Ta2B (P-3m1) / DFT (PBE) / atomic volume: 14.7 Å³/atom; vs experimental value: Ta2B (I4/mcm): volume = 13.56 Å³/atom (diffraction)
AlTi2N (P63/mmc), +2.4% biaxial strain in the (0001) plane / WC / density of electronic states g(E) within roughly 0.2 eV on either side of the Fermi level: 0.485 states/eV per atom / E_strain: 14.55 meV atom⁻¹ / mean in-plane stress (negative in compression): 7.551 GPa
NbRh3 (Pm-3m) / PET-OMAD-S (machine-learned potential) / atomic volume: 14.2 Å³/atom; vs experimental value: volume = 14.34 Å³/atom (diffraction)
alpha-Cr, at 8 GPa / PET-OMAD-S (machine-learned potential) / atomic volume: 10.8 Å³/atom; vs experimental value: Cr (Im-3m) at ambient pressure: volume = 11.99 Å³/atom (diffraction)
Re3Ta2 (R-3m) / PET-OMat-S (machine-learned potential) / formation energy: -0.19 eV per atom
PdRuHfSi2 (I-4m2) / PET-OMAD-S (machine-learned potential) (remark: without LO-TO splitting) / highest Γ-point phonon frequency: 588 cm-1
famatinite-type Ga3InP4 / DFT (r2SCAN) / atomic volume: 21.5 Å³/atom
YB6 (Pm-3m), at 10 GPa / AM05 / density of electronic states g(E) within roughly 0.2 eV on either side of the Fermi level: 0.115 states/eV per atom